{"compound": "ordered InP0.5Sb0.5 (11-20) surface", "space_group": "#156", "system": "6.7 Å film", "method": "HSE06+D3(BJ)", "electron affinity [eV]": 4.11}
{"compound": "AlGaLi2O4", "space_group": "#7", "method": "r2SCAN", "mean distance from Ga to its 4 nearest neighbours [Å]": 1.854, "mean distance from Al to its 4 nearest neighbours [Å]": 1.767}
{"compound": "BaBr2Na4S2", "space_group": "#123", "system": "neutral interstitial oxygen atom (O(i)), 36-atom cell, from the pure elements", "method": "PBEsol", "formation energy [eV]": -1.13}
{"compound": "diarsenic trisulfide", "system": "2D form", "method": "revTPSS", "hole mass (harmonic mean over directions) [m_e]": 0.625}
{"compound": "SrCaBr4", "space_group": "R-3m", "method": "rev-vdW-DF2", "volume [Å³/atom]": 32.1}
{"compound": "gold", "space_group": "#139", "method": "EAM (force field)", "volume [Å³/atom]": 16.9, "experiment": "Au (Fm-3m): volume = 16.96 Å³/atom (diffraction)"}
{"compound": "IGZO (11-20) surface", "space_group": "#160", "system": "6.6 Å film", "method": "PBEsol", "electron affinity [eV]": 4.79}
{"compound": "ordered InSb0.5As0.5", "space_group": "#115", "system": "neutral antimony-on-arsenic antisite defect (Sb(As)), 32-atom cell, from the pure elements", "method": "PBE", "formation energy [eV]": 0.24}